Computed values

FeSi-type MnSi, +1.5% biaxial strain in the (001) plane; r²SCAN (remark: without LO-TO splitting); highest zone-center phonon: 433 cm-1 [measured: unstrained MnSi (P213): highest zone-centre phonon 452 cm⁻¹ (single crystal, 17 K, Raman scattering)]
AlInSi2S6 (space group Cm), +2.4% uniaxial strain along [100], other dimensions held; MACE-MPA-0+D3(BJ) (machine-learned potential); energy relative to the unstrained cell: 1.876 meV/atom; uniaxial stress, positive in tension: 1.087 GPa
pyrite PtN₂; GW (G₀W₀@r2SCAN); calculated smallest direct gap: 2.479 eV
palladium boride PdB (space group I4/mmm); BLYP; volume: 14.2 Å³/atom
Y₂Zn₂NiPtGe₄ (space group C222); PET-OMat-S (machine-learned potential); shear modulus (Hill average): 39.82 GPa; Young's modulus (Hill average): 105.5 GPa; highest zone-centre vibration of the computed cell: 267.9 cm⁻¹; energy of mixing from YZnNiGe2 and YZnPtGe2 in the I-4m2 structure: -4.979 meV/atom; Poisson's ratio (Hill average): 0.325; longitudinal speed of sound in a polycrystal: 4.389 km/s
Li3HF2 (space group C2/c); GGA-PBEsol; bulk modulus: 59 GPa
intermetallic CaCdCu (space group P4/nmm); GGA-PBEsol (remark: without LO-TO splitting); highest zone-center phonon: 185 cm-1
antiperovskite Ca₃SnO (space group Pm3̄m); r²SCAN; formation energy: -1.82 eV/atom
intermetallic Mg₃Rh₂Cu (space group Cmmm); HSE (remark: without LO-TO splitting); highest zone-center phonon: 332 cm-1
intermetallic NiSn (space group P6₃/mmc), -0.75% uniaxial strain along [0001]; HSE; volume: 16.8 Å³/atom [measured: unstrained NiSn (P63/mmc): volume 18.18 Å³/atom (diffraction)]
sodium magnesium mercury antimonide NaMgHgSb (space group F4̄3m); r2SCAN+rVV10; formation energy: -0.37 eV/atom
KRbSrZn₂Se₄ (space group Cm); DD-RSH-CAM+SOC; calculated band gap: 3.34 eV
CsLiTe (space group Pnma); GGA-PBEsol; electron effective mass: 0.28 m_e
zinc zirconium nitride ZnZr₃N₄ (space group I4/mmm); r²SCAN; formation energy: -1.50 eV/atom
intermetallic MgPd₂Zn (space group P4/mmm); GGA-PBEsol; elastic Debye temperature: 325.9 K
zinc-blende CdS, -0.75% uniaxial strain along [111]; GW (G₀W₀@HSE06); calculated band gap: 2.48 eV [measured: unstrained CdS (β, zincblende, F-43m): band gap 2.5 eV]